Simulation summary

PBEsol predicts that a (110)-oriented NbRu2Al surface in P4/mmm (8.8 Å film) has a computed energy gap of 0.00 eV.
PBEsol gives the (111) surface of Ru2P in Fm-3m (12.7 Å film) a computed energy gap of 0.00 eV.
PBEsol predicts that a (110)-oriented surface of blue gold (AuIn2) (11.5 Å film) has a computed energy gap of 0.00 eV. As measured, bulk AuIn2 (Fm-3m) has a band gap of 0 eV (a metal, no gap).
PBEsol+D3(BJ) predicts that a (11-20)-oriented ordered Mg0.25Zn0.75O surface in P3m1 (6.6 Å film) has a computed energy gap of 1.92 eV. As measured, Mg0.25Zn0.75O (alloy, P63mc) has a band gap of 3.83 eV (film, optical absorption).
r2SCAN predicts that the (010) surface of Ti3CrN4 in C2/m (4.4 Å film) has a computed energy gap of 0.00 eV.
BLYP gives a free-standing 2D crystal of tin(II) oxide a computed energy gap of 2.72 eV.
HSE03 predicts that a (11-20)-oriented MgMnMo2N4 surface in P-3m1 (7.1 Å film) has a computed energy gap of 0.00 eV.
PBEsol gives a (001)-oriented LiAlSi surface in P4/nmm (13.2 Å film) a computed energy gap of 0.00 eV.
PBE+rVV10L gives ordered Ta0.5Nb0.5P in Pc a computed energy gap of 0.00 eV.
HSE06@PBE predicts that the (001) surface of MgZr2O5 in Cmcm (5.2 Å film) has a computed energy gap of 5.06 eV.
r2SCAN gives Ta2NbTe6 in C2/m a computed energy gap of 0.00 eV.
vdW-DF gives a (110)-oriented β-gallium mononitride surface (4.8 Å film) a computed energy gap of 1.24 eV. When bulk GaN (zincblende, F-43m) is measured, the band gap is 3.3 eV (0 K).
HSE06@PBE predicts that barium tungsten oxide in I41/amd has a computed energy gap of 6.25 eV.
PBE0@PBE predicts that ordered Sn0.75Ge0.25S2 in P2/m has a computed energy gap of 2.57 eV.
PBE predicts that a (110)-oriented CoCu2Ti surface in P4mm (4.3 Å film) has a computed energy gap of 0.00 eV.
PBEsol predicts that yttrium orthoniobate in P2/c has a computed energy gap of 3.38 eV. Experiment gives YNbO4 (C2/c) an optical gap of 4.4 eV (at an unstated temperature, from Tauc plots of transmittance, on a single crystal).
r²SCAN+rVV10 gives a (11-20)-oriented InAl4P3As2 surface in R3m (8.0 Å film) a computed energy gap of 1.60 eV.
r2SCAN predicts that a (010)-oriented CoAgSn2 surface in Pmn21 (13.8 Å film) has a computed energy gap of 0.00 eV.
PBE predicts that a (111)-oriented CeSn3 surface in Pm-3m (10.9 Å film) has a computed energy gap of 0.00 eV. Experimentally, bulk CeSn3 (AuCu3 type, Pm-3m) has a band gap of 0 eV (a metal, no gap).
PBE gives Ti2Ni2SiGe in Pmn21 a computed energy gap of 0.00 eV.
WC predicts that strontium zirconium trioxide in P4/mbm has a computed energy gap of 3.26 eV.
HSEsol predicts that a (11-20)-oriented ordered HgSe0.5Te0.5 surface in R3m (11.2 Å film) has a computed energy gap of 0.89 eV.
LDA gives the (11-20) surface of Sc2Al in P63/mmc (7.3 Å film) a computed energy gap of 0.00 eV.
HSE06 predicts that the (001) surface of rutile-type ZrO2 in P42/mnm (9.7 Å film) has a computed energy gap of 5.41 eV. When bulk ZrO2 (phase not stated) is measured, the band gap is 5.8 eV.